Computed values

With r²SCAN, we obtain for CaLa₂Al₃O₉ (P3̄c1, No. 165) a calculated band gap of 0.00 eV. With r²SCAN+rVV10, we obtain for SrTh₃RuS₃ (Pm3̄m, No. 221) a calculated band gap of 0.00 eV. Calculations on Ag24PaO4(PO4)7 (I23) with r²SCANh yield a calculated band gap of 1.71 eV. With r²SCAN, we obtain for Ba₄Zn₄Ge₁₉ (I4̄3m, No. 217) a calculated band gap of 0.42 eV. With an optimally tuned hybrid with spin-orbit coupling, we obtain for CaY₂HfSe₆ (Fdd2, No. 43) a calculated band gap of 2.25 eV. Calculations on SrNiO3 (Pnma) with r²SCAN+U yield a calculated band gap of 1.97 eV. With HSE06, we obtain for Sr3O2(SO4) (Cmc21) a calculated band gap of 4.06 eV. Calculations on CaSn2O4 (Imma) with HSE06 yield a calculated band gap of 2.37 eV. With HSE06 with spin-orbit coupling, we obtain for Cu₄InGa₁₁As₈S₈ (P4̄m2, No. 115) a calculated band gap of 1.18 eV. In the lab, GaAl3O6 (alloy, R-3c) shows a band gap of 7.88 eV (film, XPS energy-loss onset). With HSE06, we obtain for GaAl₃O₆ (P1̄, No. 2) a calculated band gap of 5.77 eV. Calculations on AgInGe₂O₆ (C2/c, No. 15) with an optimally tuned hybrid with spin-orbit coupling yield a calculated band gap of 4.82 eV. With HSE06, we obtain for Hf₃GeO₈ (I4̄2m, No. 121) a calculated band gap of 6.37 eV. With DD-r²SCANH with spin-orbit coupling, we obtain for Lu₂HfO₄Se (R3̄m, No. 166) a calculated band gap of 4.06 eV. As measured, HgO (Pnma) has a band gap of 2.2 eV. Calculations on montroydite (HgO) (Pnma) with G0W0 with spin-orbit coupling yield a calculated band gap of 2.42 eV. With HSE06, we obtain for tungsten dinitride (P6̄m2, No. 187) a calculated band gap of 1.66 eV. With HSE06, we obtain for Cs₂PtTe₃ (Cmcm, No. 63) a calculated band gap of 1.22 eV. With HSE06, we obtain for RbB₄CN₃ (C2/c, No. 15) a calculated band gap of 2.21 eV. Calculations on Ca₁₂CuMg₅Ir₆O₃₆ (P1̄, No. 2) with HSE06 yield a calculated band gap of 1.54 eV. Calculations on W₃PoTe₁₂O₄₈ (P1̄, No. 2) with an optimally tuned hybrid with spin-orbit coupling yield a calculated band gap of 3.40 eV. With r²SCAN, we obtain for VCr₂C₂ (Cmcm, No. 63) a calculated band gap of 0.00 eV. Calculations on BaSrLuH7 (C2/c) with HSE06 yield a calculated band gap of 2.97 eV. Calculations on TaWMoAl (Pmmm, No. 47) with r²SCAN yield a calculated band gap of 0.00 eV. Calculations on SrNiO₂ (P2₁2₁2₁, No. 19) with HSE06 yield a calculated band gap of 3.81 eV. With r²SCAN, we obtain for IrCuBe2 (Fm-3m) a calculated band gap of 0.00 eV.